DFT results

Crystal & Space group & Case & Theory & Remark & Average volume per atom [Å³ per atom] & lab value \\
\hline
Ni₂GeSi & P2₁/m & P = 7.5 GPa & PW91 & - & 12.5 & - \\
GaScN₂ & Imma & - & PBEsol & - & 10.4 & - \\
cubic Laves phase Co₂Nb & - & (001) in-plane biaxial strain of +1% & PET-MAD-S 1.6 (machine-learned potential) & - & 12.5 & unstrained Co2Nb (Fd-3m): volume = 12.95 Å³/atom (diffraction) \\
HfTi₂BaO₆ & R32 & - & PET-OMat-S (machine-learned potential) & - & 12.6 & - \\
NbSiC₂ & P3m1 & - & PBEsol & - & 12.1 & - \\
VF₂ & P4₂/mnm & - & MACE-MPA-0 (machine-learned potential) & - & 13.0 & volume = 12.44 Å³/atom (diffraction) \\
HfN & P6₃/mmc & input structure in space group P63/mmc & PBE & - & 11.6 & HfN (Fm-3m): volume = 11.53 Å³/atom (diffraction) \\
monoclinic CuF2 & P21/c & -3% uniaxial strain along [001] & MACE-MPA-0 (machine-learned potential) & not the ground state & 12.4 & unstrained CuF2 (P21/c): volume = 11.45 Å³/atom (diffraction) \\
SnGeSe2 & P4/mmm & - & LDA & - & 24.1 & - \\
CuK₂SbI₆ & Fm3̄m & - & r2SCAN & - & 39.8 & - \\
WC-type MoP & - & (0001) in-plane biaxial strain of -1% & r2SCAN & - & 14.2 & unstrained MoP (P-6m2): volume = 14.35 Å³/atom (diffraction) \\
CdMg₂AsP & Pmm2 & -2.4% uniaxial strain parallel to [010] & PET-OMAD-S (machine-learned potential) & - & 20.1 & - \\